DFT results

formula & space group & system & theory & remark & result & experiment \\
\hline
KBaVF6 & P3m1, #156 & - & PBE0 & doubtful & calculated widest gap near the Fermi level 4.450 eV & - \\
α-HgS & - & Ga_{Hg}, 1 in 12 & HSE06+D3(BJ) & - & calculated widest gap near the Fermi level 0.714 eV; calculated gap between filled and empty levels 0.000 eV & undoped HgS (P3221): band gap = 2.0 eV \\
Cd3Hg3Zn2Se8 & Cmm2 & - & HSE06 & - & calculated widest gap near the Fermi level 0.993 eV; calculated gap between filled and empty levels 0.993 eV & - \\
Tl2PdFBr3 & Amm2, #38 & S_{Br} (site 1 of 2), 1 in 12 & HSE06 & doubtful: the run may have ended in a false, metastable or unconverged electronic or spin state & calculated widest gap near the Fermi level 1.008 eV; calculated gap between filled and empty levels 0.000 eV; largest spin moment on one atom 0.414 μB & - \\
RbNbAsO5Cl & P4/nmm, #129 & V_{Cl} (q = 0), 36-atom cell & DD-r2SCANH & - & calculated widest gap near the Fermi level 3.609 eV; calculated gap between filled and empty levels 3.221 eV; net spin moment of the cell 1 μB; largest spin moment on one atom 0.443 μB & - \\
black P & - & - & HSEsol & - & calculated widest gap near the Fermi level 0.320 eV; calculated gap between filled and empty levels 0.320 eV & band gap = 0.31 eV (black phosphorus, single crystal, literature experiment) \\
AgGeTaO5 & C2/c, #15 & H_{i} (q = 0), 32-atom cell & rev-vdW-DF2 & - & calculated widest gap near the Fermi level 2.191 eV; calculated gap between filled and empty levels 0.000 eV & - \\
rhombohedral BaTiO3 & - & Co_{Ti}, 1 in 9 & HISS & doubtful & calculated widest gap near the Fermi level 2.572 eV & undoped BaTiO3 (tetragonal, P4mm): band gap = 3.3 eV \\
Rh2S3 & Pbcn & O substituting for S (site 1 of 2), 1 in 24 & DSH+SOC & - & calculated widest gap near the Fermi level 0.959 eV; calculated gap between filled and empty levels 0.959 eV & undoped Rh2S3 (orthorhombic, Pbcn): band gap = 0.8 eV (thermal gap) \\
At2Br & - & nanosheet & MS1 & - & calculated widest gap near the Fermi level 1.350 eV; calculated gap between filled and empty levels 1.350 eV & - \\
B-Ta2O5 & - & - & HISS & - & calculated widest gap near the Fermi level 5.557 eV; calculated gap between filled and empty levels 5.557 eV & Ta2O5 (phase not stated): band gap = 4.2 eV (300 K) \\
MgSn3O4 & - & sheet & HSE06 & - & calculated widest gap near the Fermi level 3.133 eV; calculated gap between filled and empty levels 3.133 eV & - \\
alpha-AgGaO2 & - & - & mBJ & - & calculated widest gap near the Fermi level 1.704 eV; calculated gap between filled and empty levels 1.704 eV & band gap = 2.38 eV (α, delafossite) \\
pyrite-type GeN2 & - & - & LAK & - & calculated widest gap near the Fermi level 3.384 eV; calculated gap between filled and empty levels 3.384 eV & - \\
NaBaCoH6 & F-43m & - & DD-r2SCANH & - & calculated widest gap near the Fermi level 5.927 eV; calculated gap between filled and empty levels 5.927 eV & - \\
Mg3N2 & P63/mmc, #194 & - & mTASK & - & calculated widest gap near the Fermi level 2.945 eV; calculated gap between filled and empty levels 2.945 eV & Mg3N2 (anti-bixbyite, Ia-3): band gap = 2.8 eV \\